DFT results

HSE06 predicts that KNCO (R3m, No. 160) has a theoretical VBM–CBM gap of 5.76 eV. PBEsol predicts that Li5MnPt6 intermetallic (Immm, No. 71) (ferromagnetic configuration) has a theoretical VBM–CBM gap of 0.00 eV. HSE06 gives HfTi2Ga4 intermetallic (Immm, No. 71) (at p = 4 GPa) a theoretical VBM–CBM gap of 0.00 eV. r²SCAN predicts that CaMg2S3 (C2/m) has a theoretical VBM–CBM gap of 3.60 eV. In the lab, Si (diamond cubic, Fd-3m) shows a band gap of 1.1 eV. B1WC predicts that Si (P43212) has a theoretical VBM–CBM gap of 1.86 eV. HSE06 predicts that MgScBi (P4/nmm) has a theoretical VBM–CBM gap of 0.00 eV. r2SCAN+D3(BJ) gives BiAs7S12 (Pm) a theoretical VBM–CBM gap of 1.11 eV. HSE06@PBE predicts that a free-standing 2D crystal of ordered CdS0.5Se0.5 has a theoretical VBM–CBM gap of 0.87 eV. HSE06 predicts that cesium potassium rhenium bromide (CsKReBr6) (F-43m, No. 216) (remark: not the ground state) has a theoretical VBM–CBM gap of 2.58 eV. r²SCAN predicts that Zr3Co2Cu3 intermetallic (P-62m, No. 189) (under uniaxial strain of -2.25% in the [0001] direction) has a theoretical VBM–CBM gap of 0.00 eV. PBEsol+DMFT predicts that Mn2GeSe4 (I-42m, No. 121) has a theoretical VBM–CBM gap of 1.07 eV. In the lab, unstrained KAuPSe3 (C2/m) shows a band gap of 1.93 eV (powder, 295 K, diffuse reflectance absorption edge). ωB97X gives KAuPSe3 (C2/m, No. 12) (uniaxial ε_[100] = +2.4%, ε_⊥ = 0) a theoretical VBM–CBM gap of 6.53 eV.